Formula & Symmetry & Case & observed & Method & Remark & Highest phonon wavenumber at q = 0 (without LO–TO splitting) [cm⁻¹] \\
\hline
ZnHg$_{2}$SeTe$_{2}$ & Imm2 & -2.4% [100] uniaxial strain & - & SOGGA11 & without LO-TO splitting & 172 \\
BiLi$_{3}$Se$_{4}$ & Cmmm & - & - & hybrid DFT (HSE06) & without LO-TO splitting & 311 \\
Ni2B & C2/m & - & - & PET-OMat-S (machine-learned potential) & without LO-TO splitting & 673 \\
PbAg$_{2}$Se$_{2}$Te & Cmc2$_{1}$ & - & - & PET-OMat-S (machine-learned potential) & without LO-TO splitting & 167 \\
Al$_{3}$Au$_{5}$CuZr$_{3}$ & Imm2 & - & - & DFT (r2SCAN) & without LO-TO splitting & 263 \\
AlGa$_{2}$As$_{3}$ & P3m1 & biaxial ε$_{∥}$ = +2.4%, (0001) plane & - & hybrid DFT (HSE06) & without LO-TO splitting & 376 \\
Sb$_{2}$O$_{2}$Se & I4/mmm & - & - & DFT (PBEsol) & without LO-TO splitting & 423 \\
HfSiO4 & I41/amd & - & highest zone-centre phonon 1022 cm⁻¹ (powder, Raman spectroscopy) & vdW-DF-cx & without LO-TO splitting & 1013 \\
CuLa$_{3}$Ge$_{3}$ & Imm2 & - & - & MACE-MPA-0 (machine-learned potential) & without LO-TO splitting & 212 \\
BiCu$_{3}$Mg$_{2}$ & R$\bar{3}$m & - & - & DFT (r2SCAN) & without LO-TO splitting & 279 \\
SnAu$_{2}$BaTe$_{2}$Se$_{2}$ & C2 & - & - & MACE-MPA-0 (machine-learned potential) & without LO-TO splitting & 193 \\
W3Nb & Cmcm & - & - & DFT (PBEsol) & without LO-TO splitting & 263 \\
PtTi$_{2}$ & I4/mmm & - & - & DFT (PBEsol) & without LO-TO splitting & 329 \\
NbWC$_{2}$ & Pmm2 & lattice parameters set to WMoC$_{2}$ values & - & DFT (r2SCAN) & without LO-TO splitting & 696 \\
S (elemental sulfur) & C2/m & - & S (orthorhombic (rhombic), Fddd): highest zone-centre phonon 473 cm⁻¹ (polycrystal, 300 K, Raman-active Ag internal mode, Raman scattering) & HSE06+D3(BJ) & without LO-TO splitting & 773 \\
KAsF$_{6}$ (potassium hexafluoroarsenate(V)) & R$\bar{3}$ & +3% [0001] uniaxial strain, lateral dimensions fixed & unstrained KAsF6 (R-3): highest zone-centre phonon 703 cm⁻¹ (powder, infrared absorption) & DFT (PBEsol) & without LO-TO splitting & 653 \\
AlInPAs & Pmm2 & - & - & DFT (PBEsol) & without LO-TO splitting & 399 \\
Zn$_{3}$MgSe$_{2}$Te$_{2}$ & Cm & - & - & DFT (r2SCAN) & without LO-TO splitting & 281 \\
MoTaSi & P$\bar{6}$2m & - & - & PET-OMAD-S (machine-learned potential) & without LO-TO splitting & 456 \\
AlGaSSe$_{2}$ & Cc & biaxial ε$_{∥}$ = -3%, (001) plane & - & PBE0-1/3 & without LO-TO splitting & 503 \\
LuNa$_{3}$F$_{6}$ & R3 & - & - & hybrid DFT (HSE06) & without LO-TO splitting & 469 \\
RhMnTiSi & F$\bar{4}$3m & - & - & PET-OMat-S (machine-learned potential) & without LO-TO splitting & 296 \\
Ca2AlAsO6 & Fm-3m & on the lattice of Sr2AlAsO6 & - & DFT (r2SCAN) & without LO-TO splitting & 807 \\
Lu$_{2}$C$_{3}$N$_{6}$ & R$\bar{3}$c & +1.6% [1$\bar{1}$00] uniaxial strain & unstrained Lu2C3N6 (R-3c): highest zone-centre phonon 2080 cm⁻¹ (infrared) & DFT (PBEsol) & without LO-TO splitting & 2242 \\
IrSnF$_{6}$ & R$\bar{3}$ & - & - & SevenNet-l3i5 (machine-learned potential) & without LO-TO splitting & 524 \\
Zn5STe4 & R3m & +1.12% shear strain between [11-20] and [0001] & - & PET-MAD-S 1.6 (machine-learned potential) & without LO-TO splitting & 305 \\
LaYInAl & F-43m & on the lattice of LaYInZn & - & MACE-MPA-0 (machine-learned potential) & without LO-TO splitting & 189 \\
CdGa4Bi4Te & R3m & +3% biaxial strain in the (11-20) plane & - & DFT (PBEsol) & without LO-TO splitting & 175 \\
AgYGe$_{2}$S$_{4}$ & P2/m & - & - & DFT (r2SCAN) & without LO-TO splitting & 294 \\
1T-palladium diselenide & - & - & PdSe2 (orthorhombic puckered pentagonal layered, Pbca): highest zone-centre phonon 271.5 cm⁻¹ (300 K, Raman) & HSE06+D3(BJ) & without LO-TO splitting & 251 \\
MgAuCa$_{2}$ & P4/mmm & - & - & hybrid DFT (HSE06) & without LO-TO splitting & 249 \\
Heusler AlPd$_{2}$Zr & Fm$\bar{3}$m & (001) in-plane biaxial strain of +3%, no out-of-plane cell relaxation & - & MACE-MPA-0 (machine-learned potential) & without LO-TO splitting & 202 \\